Computed values

We ran DFT-PBE on Fe2TiO5 (Cmc21) (+1.5% uniaxial strain along [100]) and found that its longest distance from Ti to its first shell of neighbours is 2.083 Å and its mean transverse strain is -0.597 %. We ran DFT-r2SCAN on monoclinic CdHgS2 (#8) and found that its theoretical smallest direct gap is 0.649 eV. We ran DFT-PBE on HfVSi4 (Amm2) (at 20 GPa) and found that its density of states within about 0.2 eV of the Fermi level is 0.505 states/eV per atom. We ran DFT (LDA) on hcp ruthenium (biaxial ε∥ = -1%, (0001) plane) and found that its lowest optical phonon at the zone centre (negative if imaginary) is 209.3 cm⁻¹. When a two-dimensional crystal of ZrTiS2Se2 (uniaxially strained by +2% along a shortest lattice vector, transverse dimensions unchanged) is calculated with GFN1-xTB (tight binding), the energy relative to the unstrained cell is 2.282 meV/atom and the uniaxial stress, positive in tension is 0.926 N/m. When tetragonal CdSnS2 (#99) is calculated with DFT (LDA) (remark: doubtful: it includes the strain energy of another functional's geometry), the formation energy is -0.31 eV/atom. We ran DFT-PBEsol on tetragonal Ti2CN (#123) and found that its density of states at the Fermi level is 0.312 states/eV per atom and its mean Fermi velocity is 6.076 10⁵ m/s. We ran DFT-PBE on orthorhombic Tl-2201 (#64) (biaxial ε∥ = -2.4%, (001) plane) and found that its density of states within about 0.4 eV of the Fermi level is 0.142 states/eV per atom and its energy relative to the unstrained cell is 9.130 meV/atom. We ran LAK on orthorhombic MgHf2O5 (#63) (lattice parameters set to MgTi2O5 values) (remark: doubtful) and found that its hole mass (harmonic mean over directions) is 1.375 m_e. When tetragonal NaEuHf2F11 (#87) is calculated with PBE+U, the magnetic moment is 0.47 μB/atom. When hexagonal Sc2RuN2O2 (#187) is calculated with MACE-MPA-0 (machine-learned potential) (remark: without LO-TO splitting), the highest zone-center phonon is 541 cm-1. We ran DFT-r2SCAN on Cs2PtI6 (Fm-3m) and found that its volume is 43.0 Å³/atom. In experiments on it, the volume is 38.59 Å³/atom (diffraction).